Calculations on MgIn2SeS3 in P1 with SevenNet-0 (machine-learned potential) yield an atomic volume of 27 Å^3/atom. Calculations on AlNbO4 in F-43m with LDA yield an atomic volume of 23 Å^3/atom. Calculations on MgHg3SeTe3 in R3m (-0.8% biaxial strain in the (0001) plane) with PBEsol yield an atomic volume of 32 Å^3/atom. Calculations on HfZrCS in P63mc with OFR2 yield an atomic volume of 15 Å^3/atom. With LDA, we obtain for WAg5 in R32 an atomic volume of 16 Å^3/atom. With PBEsol, we obtain for MgIrZn2 in I-4m2 an atomic volume of 14 Å^3/atom. Calculations on LiIn2SbTe2 in I-4m2 (+1.5% biaxial strain in the (110) plane) with HSE06 yield an atomic volume of 34 Å^3/atom. Experiment gives RbZnF3 (P63/mmc) a volume of 14.50 Å³/atom (diffraction). With LDA, we obtain for cubic perovskite RbZnF3 in Pm-3m an atomic volume of 13 Å^3/atom. With LDA+U, we obtain for CoIr3Sb4Te4 in R3 an atomic volume of 21 Å^3/atom. With PBEsol, we obtain for PtRh2Cd in Cmmm an atomic volume of 15 Å^3/atom. With HSE06, we obtain for ReFeCo in P3m1 (remark: doubtful) an atomic volume of 13 Å^3/atom. With r2SCAN, we obtain for Tl2Ga3P3S3 in Pm an atomic volume of 24 Å^3/atom. Calculations on Sc2YAl2N5 in R-3m with PBEsol yield an atomic volume of 11 Å^3/atom. Measurements on unstrained W (Im-3m) find a volume of 15.85 Å³/atom (298 K, diffraction). With EAM (force field), we obtain for W (-0.5% uniaxial strain along [111]) an atomic volume of 15 Å^3/atom. Calculations on stannite Cu2ZnGeS4 (+0.8% uniaxial strain along [001]) with HSE06 yield an atomic volume of 19 Å^3/atom. With r2SCAN, we obtain for SnSi4C in Imm2 an atomic volume of 19 Å^3/atom. Calculations on PbHgS2 in P-3m1 with PET-OMAD-S (machine-learned potential) yield an atomic volume of 23 Å^3/atom. Calculations on ZnGa2SeSTe2 in P1 with PET-MAD-S 1.6+D3(BJ) (machine-learned potential) yield an atomic volume of 26 Å^3/atom. In experiments on unstrained Cu2HgI4 (I-42m), the volume is 32.45 Å³/atom (diffraction). Calculations on tetragonal Cu2HgI4 (-3% uniaxial strain along [001]) with GFN1-xTB (tight binding) yield an atomic volume of 33 Å^3/atom. In the lab, BaMgC2O6 (R32) shows a volume of 12.21 Å³/atom (diffraction). Calculations on BaMgC2O6 in R-3 with OFR2 yield an atomic volume of 12 Å^3/atom. With HISS+SOC, we obtain for Pb4Se2STe in Cm (+1% uniaxial strain along [001]) an atomic volume of 30 Å^3/atom. With PET-OMat-S (machine-learned potential), we obtain for In2Ga2AlAs5 in I-4m2 (+0.8% biaxial strain in the (001) plane) an atomic volume of 26 Å^3/atom. Calculations on La4Au3Li in P4/mmm with PBEsol yield an atomic volume of 26 Å^3/atom. As measured, BaS3 (P21212) has a volume of 24.16 Å³/atom (diffraction). With HSE06, we obtain for BaS3 in P-421m an atomic volume of 25 Å^3/atom.